Computed values

formula & space group & functional & K$_0$ [GPa] & experiment \\
\hline
orthorhombic ZnNiO$_2$ & Pmmm, #47 & GGA-PBEsol & 204 & - \\
tetragonal Ta$_2$W$_2$Cu & I4/mmm, #139 & GGA-PBEsol & 245 & - \\
tetragonal Hf$_3$TaNb$_2$Au$_2$ & I4mm, #107 & PET-OMat-S (machine-learned potential) & 140 & - \\
LiAgAl2Se4 & I-42m & PET-OMAD-S (machine-learned potential) & 49 & - \\
rhombohedral TaNiCo$_3$Cu & R3m, #160 & GGA-PBEsol & 235 & - \\
tetragonal Rb$_2$AuI & P4/mmm, #123 & BEEF-vdW & 11 & - \\
hexagonal Sr$_2$NiCuAs$_2$ & P-6m2, #187 & HSE & 66 & - \\
orthorhombic SnSi$_4$ & Imma, #74 & GGA-PBEsol & 80 & - \\
triclinic In$_2$AlGaTe$_4$ & P1, #1 & PET-OMat-S (machine-learned potential) & 11 & - \\
RbTe & Pbam & r²SCAN & 14 & - \\
tetragonal Zr$_2$AuZn & P4/mmm, #123 & PET-OMat-S (machine-learned potential) & 112 & - \\
Cd3WN4 & I-42m & GGA-PBEsol & 130 & - \\
trigonal BaLaNi$_2$P$_2$ & P-3m1, #164 & SevenNet-l3i5 (machine-learned potential) & 95 & - \\
cubic Ru$_4$HfSi$_3$ & Im-3m, #229 & PET-OMAD-S (machine-learned potential) & 246 & - \\
monoclinic SrPbCdO$_2$Br$_2$ & Cm, #8 & HSEsol & 42 & - \\
Pt7Au & Fm-3m & N12 & 248 & - \\
tetragonal Sc$_2$Zr$_2$FeRuCo$_2$ & I4mm, #107 & HISS & 156 & - \\
RuCuAl2 & R3m & GGA-PBEsol & 150 & - \\
trigonal Hf$_2$Ti$_2$P & P-3m1, #164 & HSE & 117 & - \\
rhombohedral BeMg$_3$S$_2$Te$_2$ & R3m, #160 & GGA-PBEsol & 50 & - \\
orthorhombic ScCoZn & Imma, #74 & GGA-PBEsol & 132 & - \\
hexagonal RbZnP & P6$_3$/mmc, #194 & DFT-LDA & 45 & - \\
orthorhombic zirconium germanate & Pmn2$_1$, #31 & GGA-PBEsol & 216 & ZrGeO4 (I41/a): bulk modulus = 238 GPa (high-pressure angle-dispersive powder X-ray diffraction) \\
cubic Ba$_2$TiTaO$_6$ & Fm-3m, #225 & HSE & 183 & - \\